Simulation summary

Calculations on polar corundum gallium ferrite with a switching path (energies and Berry phases in r2SCAN) yield an ideal switching field of 26.3 MV/cm.
Calculations on rhombohedral CdZnGe2O6 [R-3, rhombohedral] with DD-r2SCANH with spin-orbit coupling yield an excess of the least direct gap over the band gap by DD-r2SCANH of 0.17 eV.
Calculations on tetragonal lithium lead fluoride (LiPbF3) [P4mm, tetragonal] with r²SCAN yield a density of 7.35 g/cm³, an energy above competing phases of 13 meV/atom and a cohesive energy of 4.20 eV/atom.
In experiments on YInO3 (P63cm), the band gap is 3.8 eV (powder, diffuse reflectance edge). Calculations on orthorhombic yttrium indium oxide [Pnma, orthorhombic] with HSE06 yield a theoretical band gap of 4.28 eV.